## CdHgI4 in P-4m2, -2.25% biaxial strain in the (001) plane, other dimensions held
r2SCAN+rVV10 results
calculated band-gap energy: 1.8 eV

## SbScSe2Te, freestanding sheet
HSE06 results
calculated band-gap energy: 1.1 eV

## SrGa2 in P6/mmm
PBE results
calculated band-gap energy: 0.0 eV

## orthorhombic ordered PbZr0.5Ti0.5O3 in Amm2, under biaxial strain of -0.75% in the (001) plane
PBE+U results
calculated band-gap energy: 2.3 eV

## trigonal NbSiC2 in P3m1, uniaxially strained by -2% along [11-20]
PBEsol results
calculated band-gap energy: 0.0 eV

## trigonal ordered Cd0.5Mg0.5S0.5Se0.5 in P3m1
HSE06@PBE results
calculated band-gap energy: 2.5 eV

## tetragonal ordered Ca0.5Sr0.5SnO3 in P4/mmm, 4 GPa
HSE06@PBE results
calculated band-gap energy: 3.7 eV

## trigonal lanthanum scandate (LaScO3) in P3m1
r2SCAN+rVV10 results
calculated band-gap energy: 4.0 eV
observed: LaScO3 (Pnma): band gap = 6.0 eV (onset of optical conductivity)

## Ti3VSi2Ge2 in Pmmm, at 8 GPa
revPBE results
calculated band-gap energy: 0.0 eV

## 3C-silicon carbide, +3% [110] uniaxial strain, lateral dimensions fixed
GLLB-SC results
calculated band-gap energy: 2.2 eV
observed: unstrained SiC (3C, F-43m): band gap = 2.36 eV (approximate)

## trigonal In5AlP4As2 in P3m1
PBEsol results
calculated band-gap energy: 0.4 eV

## CsNiCl3 in R-3m
LDA results
remark: doubtful: the gap is so narrow that the bands may be crossed or inverted
calculated band-gap energy: 0.1 eV
observed: CsNiCl3 (P63/mmc): optical gap = 3.51 eV (powder, diffuse reflectance)

## 10H-zinc sulfide
LDA results
calculated band-gap energy: 1.9 eV
observed: ZnS (phase not stated): band gap = 3.6 eV (300 K)

## tetragonal ordered Cs0.5K0.5GeCl3 in P4/mmm
PBEsol+D3(BJ) results
calculated band-gap energy: 0.5 eV

## orthorhombic CoNiB2 in Amm2, ε_biax = +3% in the (001) plane, all other strains zero
PBEsol results
calculated band-gap energy: 0.0 eV

## antifluorite Li2Te in Fm-3m
r2SCAN+D3(BJ) results
calculated band-gap energy: 2.9 eV

## trigonal AlW in P3m1
TPSS results
calculated band-gap energy: 0.0 eV

## orthorhombic B2NP in Ima2
PBEsol results
calculated band-gap energy: 0.2 eV

## cubic cesium hexafluorosilicate (Cs2SiF6) in Fm-3m, uniaxially strained by -2% along [111]
PBE+D4 results
calculated band-gap energy: 7.3 eV

## trigonal ordered In0.5Ga0.5AlO3 in P-3m1
PBE0@PBE results
calculated band-gap energy: 5.1 eV

## BrF3 in Cmc21, +1% uniaxial strain along [001]
PBEsol+D3 results
calculated band-gap energy: 2.2 eV

## rhombohedral ordered Ga0.5Al0.5As0.5Sb0.5 in R3m, under biaxial strain of +1.6% in the (0001) plane
GW (G0W0@PBE) results
calculated band-gap energy: 0.8 eV

## alpha-germanium telluride in R3m, under biaxial strain of -2.4% in the (0001) plane
HSE06 results
calculated band-gap energy: 0.2 eV
observed: unstrained GeTe (distorted rock salt, R3m): band gap = 0.6 eV

## rhombohedral ZrSi3O8 in R3m
PBE results
calculated band-gap energy: 4.5 eV

## orthorhombic ScSr2TaO6 in Pmm2
HSE06 results
calculated band-gap energy: 2.8 eV

## tetragonal Lu2CH2 in I-4m2
r2SCAN results
calculated band-gap energy: 0.7 eV

## rhombohedral ordered In0.5GaAl0.5S3 in R3
PBE results
calculated band-gap energy: 0.8 eV

## tetragonal Tl2CdTiTe4 in I-42m
WC results
calculated band-gap energy: 0.9 eV

## ferroelectric lithium tantalate in R3c, under biaxial strain of -1.5% in the (0001) plane
HSE06@PBE results
calculated band-gap energy: 5.7 eV
observed: unstrained LiTaO3 (R3c): band gap = 4.71 eV (UV absorption edge)

## rhombohedral ordered Ga0.5Al0.5As0.25Sb0.75 in R3m, under biaxial strain of -1% in the (0001) plane
PBE results
calculated band-gap energy: 0.0 eV

## hexagonal CsTiBr3 in P63/mmc, uniaxially strained by +1% along [1-100]
PBE results
calculated band-gap energy: 0.0 eV

## cubic diamond (carbon), ε_biax = +1.5% in the (111) plane, all other strains zero
GW (G0W0@PBE) results
calculated band-gap energy: 5.3 eV
observed: unstrained C (diamond, Fd-3m): band gap = 5.33 eV (298 K)